With DD-r2SCANH, we obtain for NaAg₂AlF₆ (Fm3̄m) (under an applied pressure of 4.5 GPa) a theoretical minimum direct band gap of 7.093 eV.
Calculations on Zn₂HgSSe₂ (Cmc2₁) with TASK yield a theoretical minimum direct band gap of 1.948 eV.
With r²SCAN, we obtain for Al₃BNP₃ (Cm) (-2% (010) biaxial strain) a theoretical minimum direct band gap of 0.862 eV.
With DD-RSH-CAM, we obtain for B₈P₆SbAs (Amm2) ([001] axis strained uniaxially by -2.4%) a theoretical minimum direct band gap of 1.543 eV.
Calculations on InScB₂N₄ (I4̄2m) with DD-r2SCANH yield a theoretical minimum direct band gap of 3.627 eV.
With LDA, we obtain for H₈TiN₂F₆ (P3̄m1) (under an applied pressure of 2 GPa) a theoretical minimum direct band gap of 5.094 eV.
With r²SCAN, we obtain for Y6ScInN8 (P2/m) (-1.6% uniaxial strain along [100]) a theoretical minimum direct band gap of 0.878 eV.
Calculations on GeSiO4 (P-421m) with GW (G0W0 from PBE) yield a theoretical minimum direct band gap of 5.492 eV.
Calculations on SrPbPI (Pmm2) (in the SrPbPBr lattice) with HISS yield a theoretical minimum direct band gap of 1.678 eV and a median of the optical transition energies of 4.551 eV.
With DD-PBE0, we obtain for C11H15CuCl2N2O2 (P1) (at 4 GPa) a theoretical minimum direct band gap of 2.194 eV.
With r2SCAN+D3(BJ), we obtain for Ga₂Al₄P₅As (Cm) a theoretical minimum direct band gap of 1.978 eV.
With vdW-DF-C09, we obtain for Na₂ZnSiSe₄ (I4̄2m) (in the Na₂CdSiSe₄ lattice) a theoretical minimum direct band gap of 1.303 eV.
Calculations on KAgC₂ (P4₂/mmc) with HSE06 yield a theoretical minimum direct band gap of 3.846 eV and a median of the optical transition energies of 7.551 eV.
With DD-RSH-CAM, we obtain for HfS₂ (hafnium disulfide) (Pca2₁) a theoretical minimum direct band gap of 2.177 eV.
Calculations on orthorhombic Bi2Se3 (Pnma) (+0.75% biaxial strain in the (001) plane) with M06-HF yield a theoretical minimum direct band gap of 5.943 eV. Experiment gives unstrained Bi2Se3 (trigonal layered, R-3m) a band gap of 0.2 eV (optical measurement).
Calculations on Na₂CO₃ (sodium carbonate) (P6₃/mmc) (-1.5% (0001) biaxial strain) with GW (G0W0 from PBE) yield a theoretical minimum direct band gap of 5.923 eV.
Calculations on CS₂ (carbon disulfide) (Cmce) (under an applied pressure of 2 GPa) with DD-r2SCANH yield a theoretical minimum direct band gap of 4.569 eV.
Calculations on Sc₂In₃AlN₆ (P3m1) (+1.2% (0001) biaxial strain) with r²SCAN yield a theoretical minimum direct band gap of 1.893 eV.
With rVV10, we obtain for XeC₂O₄F₂ (C2/m) (under an applied pressure of 1.5 GPa) a theoretical minimum direct band gap of 3.042 eV.
With HSE06, we obtain for Sr3Al3Si2SbO14 (P321) (-0.75% biaxial strain in the (0001) plane) a theoretical minimum direct band gap of 6.124 eV, an energy difference ΔE with respect to the unstrained lattice of 0.974 meV atom⁻¹ and an average in-plane stress (tensile positive) of -1.418 GPa.
With HSE06, we obtain for Mg2Hg4SSe5 (P3m1) (-2% biaxial strain in the (0001) plane) a theoretical minimum direct band gap of 0.426 eV.
Calculations on InSbF₆ (C2/m) ([100] axis strained uniaxially by +3%) with B3LYP yield a theoretical minimum direct band gap of 5.247 eV.
With HSE06, we obtain for AgGaSTe (Ima2) (under an applied pressure of 4.5 GPa) a theoretical minimum direct band gap of 1.400 eV and a direction-averaged hole mass mh (harmonic mean) of 0.621 m_e.
Calculations on Be2Zn3S3Te2 (R3m) with B3LYP yield a theoretical minimum direct band gap of 1.887 eV.
Calculations on SrPdS₂O (Cmcm) with HISS+SOC (remark: doubtful: it relaxed to a cell whose proportions differ from the given one's by over 8%) yield a theoretical minimum direct band gap of 1.061 eV.
With CAM-B3LYP, we obtain for carbon tetrafluoride phase II a theoretical minimum direct band gap of 15.00 eV.
Calculations on Ga4AlP2As3 (Imm2) with HSE06 yield a theoretical minimum direct band gap of 2.041 eV and a median of the optical transition energies of 5.162 eV.
With SCAN, we obtain for UCdO4 (Cmmm) (+1.6% uniaxial strain along [001]) a theoretical minimum direct band gap of 2.390 eV.
Calculations on BaCaAl₄Se₄Te₄ (C222) (under uniaxial strain of +1.5% in the [010] direction, other dimensions fixed) with GLLB-SC yield a theoretical minimum direct band gap of 4.207 eV.
With DSH, we obtain for N (nitrogen) (R3̄c) a theoretical minimum direct band gap of 15.04 eV. Experiment gives N2 (Pa-3) an optical gap of 8.5 eV (film, 6 K, VUV absorption).
With r²SCAN, we obtain for Na₂SnCl₄I₂ (I4/mmm) a theoretical minimum direct band gap of 2.101 eV.
With HSE06+D3, we obtain for urea (CH₄N₂O) a theoretical minimum direct band gap of 6.692 eV and a direction-averaged hole mass mh (harmonic mean) of 4.712 m_e. Experimentally, it has an optical gap of 6.18 eV (optical data).